Simulation summary

* orthorhombic TiTa$_2$Si$_6$ in #21: vdW-DF2 (remark: doubtful: it includes the strain energy of another functional's geometry) formation energy -0.08 eV/atom
* InBPAs in P3m1: GGA-PBEsol formation energy 0.14 eV/atom
* γ-TiCu: PET-MAD-S 1.6 (machine-learned potential) formation energy -0.15 eV/atom [expt.: formation enthalpy = -22.2 kJ/mol, or -0.115 eV/atom (powder, calorimetry)]
* orthorhombic Pt$_2$GeSi in #31: LDA (remark: doubtful: it includes the strain energy of another functional's geometry) formation energy -0.58 eV/atom
* GeSb2S2Te2 in R3m: rev-vdW-DF2 (remark: doubtful: it includes the strain energy of another functional's geometry) formation energy -0.17 eV/atom
* monoclinic Sn$_2$Ge$_5$Si in #6: AM05 formation energy 0.07 eV/atom
* monoclinic Ni$_2$Pt$_6$GeSi$_3$ in #6: GGA-PBE formation energy -0.52 eV/atom
* monoclinic Si$_2$GeSn in #8: PET-OMAD-S (machine-learned potential) formation energy 0.08 eV/atom
* monoclinic Ga$_4$AlSb$_2$As$_3$ in #8: PBE+D3(BJ) (remark: doubtful: it includes the strain energy of another functional's geometry) formation energy -0.22 eV/atom
* CdHg4Se4Te in Imm2: r²SCAN (remark: doubtful: it includes the strain energy of another functional's geometry) formation energy -0.32 eV/atom
* trigonal Sc$_3$Ga$_5$BAl$_3$N$_{12}$ in #157: BLYP (remark: doubtful: it includes the strain energy of another functional's geometry) formation energy -1.14 eV/atom
* Y4P2Se2S in P-42m: GGA-PBE formation energy -1.28 eV/atom
* hexagonal HfSiO$_4$ in #186: r²SCAN formation energy -3.23 eV/atom [expt.: HfSiO4 (I41/amd): formation enthalpy = -2050 kJ/mol, or -3.542 eV/atom (powder, 298 K, drop solution calorimetry)]
* orthorhombic BaSrZn$_2$O$_2$S$_2$ in #38: GGA-PBEsol formation energy -1.85 eV/atom
* monoclinic Pb$_2$Cd$_2$SSe$_3$ in #6: MACE-MPA-0 (machine-learned potential) formation energy -0.52 eV/atom
* ScGaIn2O6 in R3: MACE-MPA-0 (machine-learned potential) formation energy -2.25 eV/atom